Simulation summary

According to r2SCAN, K3P7 (R3m) has an ion-clamped dielectric constant (r²SCAN) of 4.09. According to r2SCAN+rVV10, K2NiF4-type Rb2MgF4 (I4/mmm) has a D_calc of 4.06 g cm⁻³, an energy above the convex hull of competing phases of -8 meV per atom and a cohesion energy of 4.42 eV per atom. According to r2SCAN+U, Be2V3F13 (R-3m) (remark: the magnetic order is undecided) has a magnetic moment of 0.33 μB per atom. According to HSEsol, NaAu3Te2 (P-3m1) has a calculated direct band gap of 1.51 eV, a D_calc of 7.99 g cm⁻³ and an energy above the convex hull of competing phases of 74 meV per atom. At the r2SCAN+rVV10 level, BiPoCl (P3m1) shows an E_form of -0.67 eV per atom. Experimentally, WCl6 (R-3) has a formation enthalpy of -602.5 kJ/mol (298 K). According to r2SCAN+D4, WCl6 (R-3) has an E_form of -1.11 eV per atom. At the r2SCAN level, Pb2ZnTeO6 (Fm-3m) shows a magnetic moment of 0.00 μB per atom. In experiments on SrCr2As2 (I4/mmm), the ordered moment is 1.9 μB (for Cr, give or take 0.1, at 12 K, by neutron diffraction, on a polycrystal). According to PBE, SrCr2As2 (I4/mmm) has a maximum on-site magnetic moment of 2.49 μB, a saturation magnetization of 0.00 T, an absolute spin polarisation at the Fermi level of 0.0 % and a min(E_non-FM) − E_FM of -138 meV per magnetic atom. In the lab, As2O3 (arsenolite, Fd-3m) shows a density of 3.89 g/cm³ (molecular As2O3 form). In the lab, As2O3 (arsenolite, Fd-3m) shows a cohesive energy of 4.1007 eV per atom (0 K). At the r2SCAN+rVV10 level, As2O3 (Fdd2) shows a D_calc of 3.96 g cm⁻³ and a cohesion energy of 4.18 eV per atom. At the HSE06 level, BaMn2GeTe (I4mm) shows a calculated electronic band gap of 0.55 eV. According to r2SCAN+rVV10, Tl2WSe4 (Pnma) has a bulk modulus B_0 of 20 GPa. At the r2SCAN level, Mo4Ni5Si3 (P2/m) shows a volume of 12.1 Å3/atom. According to r2SCAN, CsSnH3 (R3m) has a volume of 22.9 Å3/atom. According to r2SCAN, AgAuS (P4122) has a volume of 25.3 Å3/atom. According to r2SCAN, CaGdIn2 (P4/mmm) has an E_form of -0.58 eV per atom. At the PBE level, CoCl2 (Pbcn) shows a magnetic moment of 0.00 μB per atom.